crystal, space group, case, method, result, measured
CuNd2BaO5, "P4/mbm, No. 127", -, r2SCAN0, unit-cell edge length a 6.690 Å; unit-cell edge length c 5.802 Å, "a = 6.695, c = 5.819 Å (diffraction)"
Sn2Pd, "I41/acd, No. 142", -, vdW-DF-cx, unit-cell edge length a 6.507 Å; unit-cell edge length c 24.455 Å, "a = 6.491, c = 24.353 Å (diffraction)"
hcp osmium, -, -, DFT-HSE06, unit-cell edge length a 2.728 Å; unit-cell edge length c 4.284 Å, "a = 2.735, c = 4.319 Å (hcp, 293 K)"
rock-salt samarium monosulphide, -, valence configuration includes 4f, DFT-HSE06, unit-cell edge length a 5.983 Å, "a = 5.97 Å (rock salt, semiconducting state)"